First-principles data

| compound | space group | case | method | remark | result | measured |
|---|---|---|---|---|---|---|
| Ta2TiC3 | P-3m1, #164 | - | DFT-PBE | doubtful: it includes the strain energy of another functional's geometry | heat of formation -0.76 eV per atom | - |
| HfZrS3Se | Cm, #8 | two-dimensional crystal, 2 layers | LAK | - | theoretical energy band gap 1.25 eV | - |
| CoRh3Ag2Cu2 | P1, #1 | - | DFT (LDA) | - | electronic density of states near the Fermi level (within about 0.4 eV) 1.102 states/eV per atom; spin polarization P close to the Fermi level -18.17 %; maximum site-projected spin moment 1.561 μ_B | - |
| fergusonite YNbO4 | - | (010) slab, 16.4 Å film | DFT-PBEsol | - | surface energy per unit area 1.30 J m-2 | - |
| In2AsSb | R3m | (11-20) surface, 11.2 Å film | HSE06+D3(BJ)-ATM | - | theoretical direct band gap 1.143 eV | InAs0.50Sb0.50 (alloy, zinc blende, F-43m): band gap 0.11 eV (film, 5 K, magneto-infrared transmission) |
| In2GaAsSb2 | Imm2 | (010) surface, 6.7 Å film | PBE+D3 | - | vacuum work function 4.52 eV | - |
| matlockite-type BaFCl | P4/nmm | Br substituting for Cl, 1 in 8 | HSE06@PBE | - | theoretical widest gap in the density of states around EF 6.629 eV; theoretical HOMO-LUMO energy gap ΔEHL 6.629 eV | - |
| TaNbO5 | P21/m | - | DFT-PBE | - | heat of formation -2.78 eV per atom | - |
| As4S2Se2BrCl3 | Pm, #6 | - | PBE+D3(BJ) | - | mean atomic volume 23.3 Å³ per atom | - |
| monoclinic NaOH | P21/m, #11 | (010) slab, 8.4 Å film | revPBE | doubtful: it includes the strain energy of another functional's geometry | surface energy per unit area 0.32 J m-2 | - |
| PbBi2Te4 | R3m, #160 | two-dimensional crystal, 1 layer | rev-vdW-DF2 | - | heat of formation -0.18 eV per atom | - |
| beta-AlGaO3 | C2/m | - | DFT-PBE | - | bulk modulus K 169 GPa | - |
| CdIn2Se4 | I-42m, #121 | (101) slab, 5.3 Å film | DFT-PBE | - | ionisation energy 5.83 eV | - |
| SnHfS3 | Pnma, #62 | (010) slab, 3.7 Å film | DFT-HSE06 | - | theoretical direct band gap 2.944 eV | - |
| beta-Ge3N4 | P63/m | neutral Ge vacancy, 28-atom cell | DFT-PBE | - | cell spin magnetic moment 4 μ_B; maximum site-projected spin moment 0.863 μ_B | - |
| SiSn | R-3m, #166 | (10-11) slab, 3.6 Å film, hydrogen-capped | DFT-PBE | - | CBM depth below vacuum 3.51 eV | - |
| 4H-SiC | P63mc | - | DFT-PBE | - | mean atomic volume 10.5 Å³ per atom | SiC (R3m): volume 10.35 Å³/atom (diffraction) |
| In4GaAlP6 | P1 | neutral In vacancy (site 2 of 4), 36-atom cell, from the pure elements | revPBE+D3(BJ) | doubtful: it includes the strain energy of another functional's geometry | E_form 4.18 eV | - |
| CdMgTe2 | P3m1, #156 | (11-20) slab, 6.9 Å film | DFT-PBEsol | - | ionisation energy 5.63 eV | - |
| CdMg3SeS3 | Pmm2, #25 | - | DFT-PBEsol | - | bulk modulus K 56 GPa | - |
| LiCuBr2 | Pmn21, #31 | (100) slab, 6.0 Å film | DFT (LDA) | - | ionisation energy 4.99 eV | - |
| Fe3CoPtNi | P4mm | Al substituting for Fe (next to 4 Co, 4 Fe and 4 Pt), 16.7% Al | DFT-PBEsol | - | cell length a 2.674 Å; unit-cell parameter c 9.986 Å; mean dopant–neighbour distance over the 12 closest atoms 2.592 Å; change in cell volume per atom 1.059 % | - |
| LiNbO3 | C2/c, #15 | (001) slab, 9.8 Å film | DFT-PBEsol | - | CBM depth below vacuum 3.47 eV | LiNbO3 (R3c): electron affinity 1.5 eV |
| TiSiO4 | Cmmm, #65 | (010) slab, 9.4 Å film | DFT-PBE | - | ionisation energy 7.40 eV | - |